* Hf5MoRu4 (P4/mmm): r²SCAN volume 17.1 Å³/atom
* TlIn3Sc4O8 (Pm): HSE06 volume 17.4 Å³/atom
* AgAl3 (Pmmn): r²SCAN volume 16.1 Å³/atom
* Bi3AsSe2 (C2/c): PET-OMat-S (machine-learned potential) (remark: doubtful: it relaxed to a cell whose proportions differ from the given one's by over 8%) volume 28.1 Å³/atom
* ordered MgSe0.5Te0.5 (P3m1): PBEsol volume 29.6 Å³/atom
* CrFePd5Pt (Amm2): PBEsol volume 14.1 Å³/atom
* InSb2S4Cl (C2/m): r2SCAN+D3(BJ) volume 24.2 Å³/atom [measured: volume = 24.32 Å³/atom (293 K, diffraction)]
* LaCu2F6 (C2/m): PBEsol volume 14.7 Å³/atom
* Cu2Zn3HgB2Se8 (C2): MACE-MPA-0 (machine-learned potential) volume 21.2 Å³/atom
* Tl2MnGeCl6 (R-3): PBEsol (remark: not the ground state) volume 25.4 Å³/atom
* MnPdNiGa (I-4m2): r²SCAN volume 13.3 Å³/atom
* CoPd3 (P63/mmc): PBEsol volume 13.7 Å³/atom
* CaSc2Pd2 (P4/mbm): PBEsol volume 20.5 Å³/atom
* Ba2Pt2Ga2SnPbGe2 (C2): HSE12s volume 23.8 Å³/atom
* HfZr2Fe7Co2 (C2): r²SCAN volume 14.0 Å³/atom
* V2NbWTe8 (Pmm2): r2SCAN+rVV10 volume 26.3 Å³/atom